Computed values

We ran DFT-HSE06 on Nowotny–Juza LiCdAs and found that its computed VBM–CBM gap is 0.7 eV.

When tetragonal lead(II) oxide is calculated with an optimally tuned hybrid with spin-orbit coupling, the computed VBM–CBM gap is 1.9 eV. In the lab, it shows a band gap of 1.9 eV (tetragonal alpha-PbO, optical measurement).

We ran DFT-HSE06 on GeSi2O6 [P31] and found that its computed VBM–CBM gap is 6.6 eV.

We ran r²SCAN+rVV10 on BaPbO$_{2}$ [C2/c] and found that its computed VBM–CBM gap is 2.1 eV.

When Li4InI5 [I4/m] is calculated with DFT-HSE06, the computed VBM–CBM gap is 2.6 eV.

We ran DFT-HSE06 on TlInSn$_{2}$S$_{4}$ [C2/m] and found that its computed VBM–CBM gap is 0.9 eV.

When Ca$_{3}$Ge$_{3}$Te$_{2}$S$_{4}$ [P-3m1] is calculated with DFT-HSE06, the computed VBM–CBM gap is 1.2 eV.

When LaYCCl$_{2}$ [P3m1] is calculated with HSE06+D3, the computed VBM–CBM gap is 1.4 eV.

We ran DFT-r2SCAN on CaMgNi$_{2}$N$_{2}$ [P-4m2] and found that its computed VBM–CBM gap is 0.0 eV.

When lithium nitridotungstate [P4$_{2}$/nmc] is calculated with DD-r²SCANH with spin-orbit coupling, the computed VBM–CBM gap is 5.1 eV.

When YZr$_{3}$S$_{6}$ [C2/m] is calculated with DFT-r2SCAN, the computed VBM–CBM gap is 0.0 eV.

When Rb$_{2}$MgSiSe$_{4}$ [C2] is calculated with G0W0 with spin-orbit coupling, the computed VBM–CBM gap is 4.4 eV.

When TiTcAl$_{6}$ [Cmmm] is calculated with DFT-r2SCAN, the computed VBM–CBM gap is 0.0 eV.

When RbWCl$_{6}$ [R-3] is calculated with DFT-HSE06, the computed VBM–CBM gap is 1.2 eV.

When La4H9 [P4/mmm] is calculated with r²SCAN+rVV10, the computed VBM–CBM gap is 0.0 eV.

We ran optB86b-vdW on BN [R3m] and found that its computed VBM–CBM gap is 4.0 eV. When BN (h-BN, P63/mmc) is measured, the band gap is 5.97 eV (approximate).

When Y3BiO4Cl4 [Pmm2] is calculated with DFT-HSE06, the computed VBM–CBM gap is 5.2 eV.

When LiScSe2 [R-3m] is calculated with an optimally tuned hybrid with spin-orbit coupling, the computed VBM–CBM gap is 2.3 eV.

We ran r²SCAN+D4 on (HF)$_{3}$(NF$_{3}$) [R3] and found that its computed VBM–CBM gap is 7.7 eV.

When Pb$_{3}$Sb$_{2}$Te$_{6}$ [C2/m] is calculated with DFT-HSE06, the computed VBM–CBM gap is 1.1 eV.

We ran G0W0 with spin-orbit coupling on CsZn2AsH2 [P-3m1] and found that its computed VBM–CBM gap is 1.8 eV.

When MgHgO$_{2}$ [R-3m] is calculated with DFT-HSE06, the computed VBM–CBM gap is 3.2 eV.

When lizardite-2H1 (Mg$_{3}$Si$_{2}$O$_{5}$(OH)$_{4}$) is calculated with r²SCAN+rVV10, the computed VBM–CBM gap is 5.0 eV.

When potassium chlorate [R3m] is calculated with DFT-HSE06, the computed VBM–CBM gap is 7.1 eV. When KClO3 (P21/m) is measured, the band gap is 8.0 eV (reflection and photoemission yield spectra).

We ran DFT-r2SCAN on GaGeP [P3m1] and found that its computed VBM–CBM gap is 1.1 eV.

When dilead oxycarbonate [P2$_{1}$2$_{1}$2$_{1}$] is calculated with DFT-r2SCAN, the computed VBM–CBM gap is 3.9 eV.

We ran DFT-r2SCAN on Re$_{3}$Ge$_{3}$As$_{4}$ [Im-3m] and found that its computed VBM–CBM gap is 0.0 eV.

When Bi$_{2}$S$_{2}$IBr [Pmm2] is calculated with DFT-HSE06, the computed VBM–CBM gap is 1.9 eV.

When Cs$_{2}$HfCl$_{4}$F$_{2}$ [C2/m] is calculated with DFT-HSE06, the computed VBM–CBM gap is 5.7 eV.

When zirconia [P2$_{1}$/m] is calculated with DD-r²SCANH with spin-orbit coupling, the computed VBM–CBM gap is 6.7 eV. Experimentally, ZrO2 (P21/c) has a band gap of 5.5 eV.

We ran DFT-HSE06 on Ag$_{3}$SbI$_{6}$ [R3] and found that its computed VBM–CBM gap is 2.7 eV.

When K$_{2}$AgNbO$_{4}$ [Amm2] is calculated with DFT-r2SCAN, the computed VBM–CBM gap is 1.8 eV.